According to PET-OMAD-S (machine-learned potential), Sn5STe4 [I4/mmm] has an elastic constant C44 of 8.54 GPa.
At the PET-OMat-S (machine-learned potential) level, hcp Sc shows an elastic constant C44 of 26.44 GPa, a Poisson's ratio (Hill average) of 0.289, a longitudinal speed of sound in a polycrystal of 5.237 km/s, a transverse speed of sound in a polycrystal of 2.851 km/s and an elastic Debye temperature of 325.2 K. When Sc (P63/mmc) is measured, the C44 is 27.7 GPa (α, hcp, 300 K), the Poisson's ratio is 0.279 (hcp, α, 298 K), the longitudinal speed of sound is 5.57 km/s (polycrystal, transducer transit time), the transverse speed of sound is 3.07 km/s and the Debye temperature is 346.1 K (calorimetric, low-temperature heat capacity).